{"compound": "Sc3InN4", "space_group": "Fmmm", "system": "S substituting for N (site 2 of 3), 1 in 16", "method": "SevenNet-l3i5 (machine-learned potential)", "substitution energy [eV]": 0.69}
{"compound": "HfSeTe", "space_group": "P3m1", "system": "sheet, 5 layers", "method": "PBEsol", "work function [eV]": 4.95}
{"compound": "ordered In0.5Ga0.5N", "space_group": "P3m1, trigonal", "system": "neutral In vacancy (site 1 of 3), relative to the pure elements, supercell of 36 atoms", "method": "PET-OMat-S (machine-learned potential)", "formation energy [eV]": 5.56}
{"compound": "CeNi2GaP", "space_group": "Fmm2, orthorhombic", "method": "PBE", "calculated band gap [eV]": 0.00}
{"compound": "YInGa2Al2N6", "space_group": "Cm, monoclinic", "method": "PBEsol", "density [g/cm³]": 5.236, "mean distance to the nearest neighbour [Å]": 1.946, "lattice constant a [Å]": 12.23, "lattice constant b [Å]": 3.306, "lattice constant c [Å]": 7.832, "β of the conventional cell [°]": 105.5}
{"compound": "InSb3Se3TeS2", "system": "two-dimensional crystal", "method": "PET-OMAD-S (machine-learned potential)", "energy of mixing from InSb3Se3Te3 and InSb3Se3S3 as such sheets [meV/atom]": 28.65}
{"compound": "ordered Ga1.5Al0.5NP", "space_group": "Cm, monoclinic", "method": "HSE06@PBE", "calculated smallest direct gap [eV]": 1.309}
{"compound": "zinc-blende AlP", "space_group": "F-43m", "measured": "band gap = 2.45 eV (300 K)", "method": "LDA", "calculated band gap [eV]": 1.51}
{"compound": "Cs2AgGaCl6", "space_group": "P-3m1", "method": "LDA", "lowest optical phonon at the zone centre (negative if imaginary) [cm⁻¹]": 38.68}
{"compound": "(110)-oriented fluorite cadmium difluoride surface", "system": "21.0-Å-thick slab", "method": "PBEsol", "mean distance to the nearest neighbour [Å]": 2.306, "distance between the film's outermost nuclei [Å]": 19.11, "shortest distance between two atoms [Å]": 2.244}
{"compound": "TaNb3C4", "space_group": "Pm-3m", "method": "r2SCAN", "remark": "doubtful", "density of states within about 0.4 eV of the Fermi level [states/eV per atom]": 0.334}
{"compound": "Ni3Au2Ag3Sn4", "space_group": "P2/m, monoclinic", "method": "MACE-MPA-0 (machine-learned potential)", "remark": "doubtful: it relaxed to a cell whose proportions differ from the given one's by over 8%", "volume [Å³ per atom]": 17.9}
{"compound": "Si4C3Ge", "space_group": "Amm2, orthorhombic", "system": "Sn dopant on a Ge site, site fraction 1/4", "method": "PBEsol", "substitution energy [eV]": 2.08}
{"compound": "Ta3NbC3", "space_group": "Cm, monoclinic", "method": "PBEsol", "volume [Å³ per atom]": 12.2}
{"compound": "rhombohedral germanium(II) selenide", "space_group": "R3m, rhombohedral", "system": "two-dimensional crystal, thickness 1 layer", "measured": "GeSe (Pnma): electron affinity = 4.27 eV (ionisation energy less the band gap)", "method": "rSCAN", "remark": "doubtful", "electron affinity [eV]": 3.35}
{"compound": "Li2Sr2CTe", "space_group": "Pmn21, orthorhombic", "method": "r2SCAN", "calculated widest gap near the Fermi level [eV]": 0.938, "calculated gap between filled and empty levels [eV]": 0.938}